First-principles data

Q: What does DFT (PBEsol) give for ScNaTe2 (space group R3m)?
A: The calculated energy band gap is 0.66 eV.
Measurements on ScNaTe2 (R-3m) find a band gap of 1.2 eV (powder, optical absorption).

Task: estimate the HSE06 hybrid DFT result for trigonal CsPbGaCl₆ (space group P312, No. 149).
Answer: calculated energy band gap 4.58 eV

Task: estimate the PBE0 result for tetragonal Zn₂SiO₄ (space group I4̄2m, No. 121) (-0.5% axial strain in the [001] direction).
Answer: calculated energy band gap 5.31 eV
In the lab, unstrained Zn2SiO4 (willemite, R-3) shows a band gap of 5.4 eV.

Task: estimate the DFT-LDA result for monoclinic Ga₃Al₂As₄Sb (space group Cm, No. 8).
Answer: calculated energy band gap 0.57 eV

Task: estimate the HSE06 hybrid DFT result for tetragonal CsHS (space group I4mm, No. 107).
Answer: calculated energy band gap 3.95 eV

Q: What does r2SCAN+SOC give for orthorhombic YRhIn₂ (space group Cmcm, No. 63) (+1.6% equibiaxial strain in (100), other strain components zero)?
A: The calculated energy band gap is 0.00 eV.

Q: What does HSEsol+SOC give for orthorhombic TaTiSi (space group Cmcm, No. 63)?
A: The calculated energy band gap is 0.00 eV.

Q: What does TM give for rhombohedral Au₂PdSn (space group R3m, No. 160) (in the Au₂CuSn lattice)?
A: The calculated energy band gap is 0.00 eV.

Q: What does MS1 give for tetragonal Pd₅Al (space group P4/mmm, No. 123)?
A: The calculated energy band gap is 0.00 eV.

Task: estimate the r2SCAN+rVV10 result for MgCdZnS3 (space group R3m).
Answer: calculated energy band gap 2.26 eV

Task: estimate the DFT-LDA result for rhombohedral Li₂CdGeBr₆ (space group R3, No. 146).
Answer: calculated energy band gap 2.35 eV

Q: What does r2SCAN meta-GGA give for tetragonal Sc₃PdAg₂ (space group P4/mmm, No. 123)?
A: The calculated energy band gap is 0.00 eV.

Q: What does DFT (PBEsol) give for rhombohedral GaInS₂ (space group R3m, No. 160)?
A: The calculated energy band gap is 0.00 eV.

Q: What does HSE06 hybrid DFT give for tetragonal CuAg₂Al (space group I4/mmm, No. 139) (in the CuAg₂In lattice)?
A: The calculated energy band gap is 0.00 eV.

Q: What does WC give for orthorhombic Sn₂GeSi (space group Pmm2, No. 25)?
A: The calculated energy band gap is 0.00 eV.

Q: What does DD-RSH-CAM give for Cd3STe2 (space group Imm2) (-3% biaxial strain in the (001) plane)?
A: The calculated energy band gap is 1.55 eV.

Q: What does OFR2 give for FeCo4Mn (space group P6/mmm) (-2.4% uniaxial strain along [0001]) (remark: doubtful)?
A: The calculated energy band gap is 0.00 eV.

Q: What does MS2 give for CaMgSe2 (space group R3m)?
A: The calculated energy band gap is 2.52 eV.

Task: estimate the PBEsol+DMFT result for tetragonal ZrTiZnIn (space group P4mm, No. 99).
Answer: calculated energy band gap 0.00 eV

Task: estimate the HSE06 hybrid DFT result for triclinic BaB₂SiS₆ (space group P1, No. 1).
Answer: calculated energy band gap 3.76 eV

Q: What does HSE06 hybrid DFT give for Y2O2Se (space group P-3m1)?
A: The calculated energy band gap is 3.22 eV.

Q: What does r2SCANh+SOC give for hexagonal NaICl₂ (space group P6₃/mmc, No. 194)?
A: The calculated energy band gap is 1.97 eV.

Task: estimate the DD-r2SCANH result for rhombohedral LiScAlBiO₆ (space group R3, No. 146).
Answer: calculated energy band gap 3.51 eV

Q: What does DFT (PBEsol) give for LiRhS2 (space group P-3m1) (+3% shear strain between [0001] and [1-100])?
A: The calculated energy band gap is 0.74 eV.